B1 RbH
functional: DFT (PBE)
Voigt-Reuss-Hill Poisson ratio ν_VRH: 0.196
longitudinal wave velocity of the polycrystalline aggregate: 2.909 km/s
polycrystalline transverse sound velocity: 1.789 km/s
θ_D from elastic constants: 194.1 K

SrS in Fm-3m, fixed SrSe cell
functional: DFT (PBE)
Voigt-Reuss-Hill Poisson ratio ν_VRH: 0.161
longitudinal wave velocity of the polycrystalline aggregate: 4.396 km/s
polycrystalline transverse sound velocity: 2.795 km/s
θ_D from elastic constants: 289.9 K

cubic perovskite KBiO3 in Pm-3m
functional: DFT (PBE)
Voigt-Reuss-Hill Poisson ratio ν_VRH: 0.189
longitudinal wave velocity of the polycrystalline aggregate: 5.186 km/s
polycrystalline transverse sound velocity: 3.210 km/s
θ_D from elastic constants: 421.4 K

KLaTi2O6 in Fm-3m, fixed KLaHf2O6 cell
functional: LDA+U
Voigt-Reuss-Hill Poisson ratio ν_VRH: 0.195
longitudinal wave velocity of the polycrystalline aggregate: 6.534 km/s
polycrystalline transverse sound velocity: 4.022 km/s
θ_D from elastic constants: 556.5 K

KCdF3 in Pm-3m, fixed KZnF3 cell
functional: DFT (PBEsol)
Voigt-Reuss-Hill Poisson ratio ν_VRH: 0.423

cubic CsPbCl3 in Pm-3m
functional: PBE+D3(BJ)
Voigt-Reuss-Hill Poisson ratio ν_VRH: 0.309
longitudinal wave velocity of the polycrystalline aggregate: 3.081 km/s
polycrystalline transverse sound velocity: 1.618 km/s
θ_D from elastic constants: 161.6 K
measured: Poisson's ratio = 0.373 (cubic perovskite, single crystal, 323 K, isotropic Hill average from single-crystal elastic constants, ultrasonic pulse), longitudinal speed of sound = 2.594 km/s (cubic perovskite, 323 K, isotropic Hill average from single-crystal constants, pulse ultrasonic elastic constants), transverse speed of sound = 1.166 km/s (cubic perovskite, single crystal, 323 K, isotropic Hill average from single-crystal elastic constants, ultrasonic pulse), Debye temperature = 119 K (cubic perovskite, single crystal, 323 K, from elastic constants, isotropic Hill average from single-crystal elastic constants, ultrasonic pulse)

TiGe in F-43m, fixed SnGe cell
functional: r2SCAN meta-GGA
Voigt-Reuss-Hill Poisson ratio ν_VRH: 0.435
longitudinal wave velocity of the polycrystalline aggregate: 3.397 km/s
polycrystalline transverse sound velocity: 1.153 km/s
θ_D from elastic constants: 127.4 K

zinc-blende ZnS in F-43m
functional: DFT-LDA
Voigt-Reuss-Hill Poisson ratio ν_VRH: 0.310
longitudinal wave velocity of the polycrystalline aggregate: 5.606 km/s
polycrystalline transverse sound velocity: 2.940 km/s
θ_D from elastic constants: 370.2 K
measured: Poisson's ratio = 0.31 (sphalerite), longitudinal speed of sound = 5.398 km/s (295 K, Voigt-Reuss-Hill average of measured elastic constants), transverse speed of sound = 2.776 km/s (295 K, Voigt-Reuss-Hill average of measured elastic constants), Debye temperature = 315 K (zincblende)

NaCl-type MgSe
functional: r2SCAN meta-GGA
Voigt-Reuss-Hill Poisson ratio ν_VRH: 0.216
longitudinal wave velocity of the polycrystalline aggregate: 5.553 km/s
polycrystalline transverse sound velocity: 3.342 km/s
θ_D from elastic constants: 402.7 K

C15 ZrZn2 in Fd-3m
functional: r2SCAN meta-GGA
Voigt-Reuss-Hill Poisson ratio ν_VRH: 0.271
longitudinal wave velocity of the polycrystalline aggregate: 5.119 km/s
polycrystalline transverse sound velocity: 2.871 km/s
θ_D from elastic constants: 373.6 K
measured: Debye temperature = 327 K (cubic Laves, MgCu2 type, calorimetric, low-temperature heat capacity)

zinc-blende ZnSe in F-43m
functional: PBE+D3(BJ)
Voigt-Reuss-Hill Poisson ratio ν_VRH: 0.313
longitudinal wave velocity of the polycrystalline aggregate: 4.363 km/s
polycrystalline transverse sound velocity: 2.278 km/s
θ_D from elastic constants: 268.6 K
measured: Poisson's ratio = 0.28 (sphalerite, CVD material), longitudinal speed of sound = 4.58 km/s, transverse speed of sound = 2.46 km/s, Debye temperature = 276 K (calorimetric, T→0 limit from published cryogenic heat capacities)

zinc-blende AlP in F-43m
functional: PBE+D3(BJ)
Voigt-Reuss-Hill Poisson ratio ν_VRH: 0.275
calculated Vickers hardness (empirical relation): 7.094 GPa
longitudinal wave velocity of the polycrystalline aggregate: 7.990 km/s
polycrystalline transverse sound velocity: 4.453 km/s
θ_D from elastic constants: 541.0 K
measured: Knoop hardness = 500 kgf/mm², or 4.9 GPa (zincblende, 300 K), Debye temperature = 687 K (300 K)

inverse perovskite La3InN
functional: DFT (PBE)
Voigt-Reuss-Hill Poisson ratio ν_VRH: 0.236
longitudinal wave velocity of the polycrystalline aggregate: 4.284 km/s
polycrystalline transverse sound velocity: 2.518 km/s
θ_D from elastic constants: 276.6 K

L12 ScIn3
functional: DFT (PBE)
Voigt-Reuss-Hill Poisson ratio ν_VRH: 0.326
longitudinal wave velocity of the polycrystalline aggregate: 3.506 km/s
polycrystalline transverse sound velocity: 1.781 km/s
θ_D from elastic constants: 207.7 K

rock-salt TiC in Fm-3m
functional: DFT (PBE)
Voigt-Reuss-Hill Poisson ratio ν_VRH: 0.214
longitudinal wave velocity of the polycrystalline aggregate: 10.05 km/s
polycrystalline transverse sound velocity: 6.063 km/s
θ_D from elastic constants: 920.6 K
average v_F: 5.690 10⁵ m/s
measured: Poisson's ratio = 0.181 (ceramic), longitudinal speed of sound = 10.12 km/s (ceramic, ultrasonic pulse-echo), transverse speed of sound = 6.1 km/s (ceramic, 96% dense, pulse-echo ultrasonic), Debye temperature = 923 K

B1 SrO
functional: DFT-LDA
Voigt-Reuss-Hill Poisson ratio ν_VRH: 0.245
longitudinal wave velocity of the polycrystalline aggregate: 5.988 km/s
polycrystalline transverse sound velocity: 3.480 km/s
θ_D from elastic constants: 452.8 K
measured: Poisson's ratio = 0.212 (rock salt, single crystal, 300 K, Hill average from single-crystal constants, ultrasonic pulse), longitudinal speed of sound = 5.674 km/s (300 K, Hill average of single-crystal elastic constants), transverse speed of sound = 3.43 km/s (rock salt, single crystal, 300 K, Hill average from single-crystal constants, ultrasonic pulse), Debye temperature = 438.1 K (rock salt, 298 K, from elastic constants, Hill average of single-crystal elastic constants, ultrasonic pulse)

rock-salt AgCl in Fm-3m
functional: MS2
Voigt-Reuss-Hill Poisson ratio ν_VRH: 0.435
longitudinal wave velocity of the polycrystalline aggregate: 3.240 km/s
polycrystalline transverse sound velocity: 1.102 km/s
θ_D from elastic constants: 134.8 K
measured: Poisson's ratio = 0.4 (face centered cubic), longitudinal speed of sound = 3.132 km/s (rock salt, 293 K, Hill average of single-crystal constants, ultrasonic pulse), transverse speed of sound = 1.206 km/s (rock salt, 300 K, Hill average of single-crystal constants, ultrasonic pulse), Debye temperature = 183 K

K2TaPO6 in Fm-3m
functional: DFT (PBEsol)
Voigt-Reuss-Hill Poisson ratio ν_VRH: 0.214
longitudinal wave velocity of the polycrystalline aggregate: 8.369 km/s
polycrystalline transverse sound velocity: 5.049 km/s
θ_D from elastic constants: 759.0 K

α-Ge
functional: DFT (PBEsol)
Voigt-Reuss-Hill Poisson ratio ν_VRH: 0.212
calculated Vickers hardness (empirical relation): 7.236 GPa
longitudinal wave velocity of the polycrystalline aggregate: 4.985 km/s
polycrystalline transverse sound velocity: 3.012 km/s
θ_D from elastic constants: 349.4 K
measured: Poisson's ratio = 0.278 (diamond cubic, 125 to 375 K), microindentation hardness = 7.644 GPa, longitudinal speed of sound = 5.18 km/s (293 K), transverse speed of sound = 3.2 km/s (cubic), Debye temperature = 374 K (pure)

ordered Hf0.25Zr0.75N in Pm-3m, fixed HfTi3N4 cell
functional: r2SCAN meta-GGA
Voigt-Reuss-Hill Poisson ratio ν_VRH: 0.302
longitudinal wave velocity of the polycrystalline aggregate: 8.908 km/s
polycrystalline transverse sound velocity: 4.740 km/s
θ_D from elastic constants: 729.0 K

B2 ScAl in Pm-3m, fixed ScPt cell
functional: DFT (PBE)
Voigt-Reuss-Hill Poisson ratio ν_VRH: 0.281

zinc-blende GaP
functional: DFT (PBE)
Voigt-Reuss-Hill Poisson ratio ν_VRH: 0.229
calculated Vickers hardness (empirical relation): 7.672 GPa
longitudinal wave velocity of the polycrystalline aggregate: 6.011 km/s
polycrystalline transverse sound velocity: 3.562 km/s
θ_D from elastic constants: 426.6 K
measured: Poisson's ratio = 0.31 (single crystal), Knoop hardness = 9.45 GPa (25 g load, varies by ±1550 MPa with indenter orientation), longitudinal speed of sound = 6.32 km/s (298 K), transverse speed of sound = 3.75 km/s, Debye temperature = 446 K (sphalerite)

IrBi3 in Im-3
functional: r2SCAN meta-GGA
Voigt-Reuss-Hill Poisson ratio ν_VRH: 0.268
longitudinal wave velocity of the polycrystalline aggregate: 3.534 km/s
polycrystalline transverse sound velocity: 1.990 km/s
θ_D from elastic constants: 215.1 K

cubic AlN in F-43m
functional: DFT-LDA
Voigt-Reuss-Hill Poisson ratio ν_VRH: 0.257
calculated Vickers hardness (empirical relation): 18.61 GPa
longitudinal wave velocity of the polycrystalline aggregate: 10.68 km/s
polycrystalline transverse sound velocity: 6.109 km/s
θ_D from elastic constants: 928.7 K
measured: AlN (P63mc): Poisson's ratio = 0.24 (ceramic, 298 K, hot-pressed), Vickers hardness = 1180 kgf/mm², or 11.57 GPa (ceramic, 298 K, conventionally sintered bulk, micro Vickers indentation), longitudinal speed of sound = 10.4 km/s; AlN (wurtzite, P63mc): transverse speed of sound = 6333 m/s, Debye temperature = 962 K (for T < 300 K)

rock-salt ZnO in Fm-3m
functional: PBE+D3(BJ)
remark: doubtful
Voigt-Reuss-Hill Poisson ratio ν_VRH: 0.329
longitudinal wave velocity of the polycrystalline aggregate: 6.269 km/s
measured: ZnO (P63mc): longitudinal speed of sound = 6.37 km/s (303 K); ZnO (wurtzite, P63mc): Poisson's ratio = 0.356 (single crystal, average computed from measured stiffnesses)

cubic AlSb
functional: RPBE+D3
Voigt-Reuss-Hill Poisson ratio ν_VRH: 0.262
calculated Vickers hardness (empirical relation): 4.509 GPa
longitudinal wave velocity of the polycrystalline aggregate: 4.717 km/s
polycrystalline transverse sound velocity: 2.677 km/s
θ_D from elastic constants: 286.3 K
measured: Poisson's ratio = 0.268 (isotropic average of measured elastic constants), Knoop hardness = 4 GPa, longitudinal speed of sound = 4.85 km/s (298 K), transverse speed of sound = 2.84 km/s, Debye temperature = 292 K

alpha-Sn in Fd-3m
functional: AM05
Voigt-Reuss-Hill Poisson ratio ν_VRH: 0.262
calculated Vickers hardness (empirical relation): 3.448 GPa
longitudinal wave velocity of the polycrystalline aggregate: 3.577 km/s
polycrystalline transverse sound velocity: 2.030 km/s
θ_D from elastic constants: 204.3 K
measured: Debye temperature = 210 K (gray); Sn (I41/amd): Poisson's ratio = 0.34 (298 K), longitudinal speed of sound = 3380 m/s, or 3.38 km/s (293 K), transverse speed of sound = 1.67 km/s (polycrystal, 295 K); Sn (bct, I41/amd): Vickers hardness = 5 kgf/mm² (annealed)

Mg4PbSiO8 in F-43m
functional: optB88-vdW
Voigt-Reuss-Hill Poisson ratio ν_VRH: 0.286
longitudinal wave velocity of the polycrystalline aggregate: 6.765 km/s
polycrystalline transverse sound velocity: 3.705 km/s
θ_D from elastic constants: 549.7 K

zinc-blende SnC
functional: PBEsol+D3
Voigt-Reuss-Hill Poisson ratio ν_VRH: 0.237
calculated Vickers hardness (empirical relation): 13.55 GPa
longitudinal wave velocity of the polycrystalline aggregate: 6.138 km/s
polycrystalline transverse sound velocity: 3.604 km/s
θ_D from elastic constants: 474.9 K

diamond cubic Si in Fd-3m
functional: DFT-LDA
Voigt-Reuss-Hill Poisson ratio ν_VRH: 0.223
calculated Vickers hardness (empirical relation): 9.942 GPa
longitudinal wave velocity of the polycrystalline aggregate: 8.798 km/s
polycrystalline transverse sound velocity: 5.256 km/s
θ_D from elastic constants: 642.7 K
measured: Poisson's ratio = 0.28 (298 K), Vickers hardness = 12 GPa, longitudinal speed of sound = 8600 m/s, transverse speed of sound = 5.41 km/s, Debye temperature = 645 K (single crystal, 280 K)

cubic CsSnCl3 in Pm-3m
functional: DFT-LDA
Voigt-Reuss-Hill Poisson ratio ν_VRH: 0.351
longitudinal wave velocity of the polycrystalline aggregate: 3.741 km/s
polycrystalline transverse sound velocity: 1.793 km/s
θ_D from elastic constants: 189.5 K

cubic RbCdCl3, fixed CsCdCl3 cell
functional: PW91
Voigt-Reuss-Hill Poisson ratio ν_VRH: 0.303
longitudinal wave velocity of the polycrystalline aggregate: 3.624 km/s
polycrystalline transverse sound velocity: 1.928 km/s
θ_D from elastic constants: 206.1 K